DFT results

## monoclinic KBiO2 [C2/c], start: r²SCAN
GW (G₀W₀@r2SCAN) results
calculated bandgap: 3.6 eV

## hexagonal Ti3Co2Ga3 [P-62m]
DFT-r2SCAN results
D_calc: 6.87 g/cm³
decomposition energy ΔEd (compound minus competing phases): 42 meV/atom
crystal binding energy relative to isolated atoms: 4.48 eV/atom
total DOS at the Fermi energy: 0.44 per eV per atom

## tetragonal LiLaBi2 [P4/nmm], (111) surface plane
r2SCAN+rVV10 results
vacuum work function: 3.6 eV

## triclinic Sr7Cu16CoO24 [P1]
r2SCAN+U results
D_calc: 5.52 g/cm³
decomposition energy ΔEd (compound minus competing phases): 46 meV/atom

## tetragonal LuTiSi [P4/nmm]
DFT-r2SCAN results
shear modulus: 64 GPa
Young's modulus E: 159 GPa

## tetragonal CuIn3P2Te2 [P-4m2]
HSE06 with spin-orbit coupling where it matters, at 300 K results
HSE06 density-of-states hole mass mdh: 0.30 m0

## rhombohedral LiBe4P3 [R-3m]
DFT-r2SCAN results
formation energy: -0.4 eV/atom

## monoclinic CoTi2S4 [C2/m], (31-1) surface plane
DFT-r2SCAN results
vacuum work function: 4.9 eV

## Ta4WMn [P4/mmm]
DFT-r2SCAN results
compression modulus: 234 GPa

## triclinic Sm2As4O9 [P-1], substitutional C on the As site (CAs)
the study of a defect in HSE06 (with r2SCAN's lattice and size correction) results
remark: 4f levels left out
donor ionisation energy EC − ED calculated with HSE06: 1.70 eV
HSE06 defect acceptor level above the VBM: 3.16 eV
HSE06-calculated depth ΔE of the deepest defect level from the closer of Ec and Ev: 1.70 eV

## olivine-type beryllium aluminate
r2SCAN+U results
net spin moment: 0.0 μB/atom

## orthorhombic Rh4Pt [Immm]
DFT-r2SCAN results
net spin moment: 0.0 μB/atom

## cubic perovskite barium stannate
QSGW results
minimum direct band gap (QSGW): 4.76 eV
expt.: smallest direct gap 3.1 eV (cubic perovskite, single crystal, optical transmission)

## Mn2Fe3Al4 [P-3m1], no spin
DFT-r2SCAN results
formation energy: 0.1 eV/atom

## Tb4Pt3Zn [Pmm2]
DFT-r2SCAN results
volume per atom: 22 A^3/atom

## monoclinic Cu2CdSnSe2S2 [C2]
DFT-HSE06 results
calculated Eg^dir: 0.95 eV
calculated Eg (with SOC): 0.92 eV
D_calc: 5.21 g/cm³
decomposition energy ΔEd (compound minus competing phases): 3 meV/atom